DFT results

PBEsol+D3(BJ) gives ordered Cs2Cd0.5Zn0.5Pb (space group C2/m) (remark: doubtful: it includes the strain energy of another functional's geometry) an enthalpy of formation of -0.09 eV/atom. PET-OMAD-S (machine-learned potential) predicts that ordered Mg0.8Zn0.2Se (space group R3m) has an enthalpy of formation of -1.10 eV/atom. LDA predicts that Cu2Pt3Ba (space group P6/mmm) has an enthalpy of formation of -0.49 eV/atom. rev-vdW-DF2 gives tantalum disulfide (space group Pa-3) an enthalpy of formation of -0.80 eV/atom. Measurements on TaS2 (P63/mmc) find a formation enthalpy of -354 kJ/mol (powder, Kubaschewski's thermochemical tables). r²SCAN predicts that VTi3Te6 (space group R-3) has an enthalpy of formation of -0.82 eV/atom. HSE predicts that ZnNi2Co (space group P4/mmm) (remark: doubtful: it includes the strain energy of another functional's geometry) has an enthalpy of formation of -0.12 eV/atom. HSE gives SnInAg (space group F-43m) an enthalpy of formation of 0.12 eV/atom. PET-OMAD-S (machine-learned potential) predicts that Sc4InC2Pb (space group P-6m2) has an enthalpy of formation of -0.62 eV/atom. r²SCAN-L predicts that PtV (space group P4/nmm) has an enthalpy of formation of -0.40 eV/atom. r²SCAN predicts that Ni3Fe3Cu (space group R3m) has an enthalpy of formation of 0.06 eV/atom. rSCAN gives RhGe2 (space group Fm-3m) an enthalpy of formation of -0.27 eV/atom. r²SCAN gives tungsten oxytetrafluoride (space group C2/c) (remark: doubtful: it includes the strain energy of another functional's geometry) an enthalpy of formation of -2.76 eV/atom. Experiment gives WOF4 (C2/m) a formation enthalpy of -1394.4 kJ/mol, or -2.4087 eV/atom (298.15 K). HSE gives Sn2AuCo9 (space group P-3m1) (remark: doubtful: it includes the strain energy of another functional's geometry) an enthalpy of formation of 0.01 eV/atom. PET-OMat-S (machine-learned potential) gives MoCrY2CSi2 (space group Cm) an enthalpy of formation of -0.60 eV/atom. GGA-PBEsol gives Cd7Se5Te2 (space group R3m) an enthalpy of formation of -0.49 eV/atom. HSE gives La2AsTe (space group Cmme) an enthalpy of formation of -1.86 eV/atom.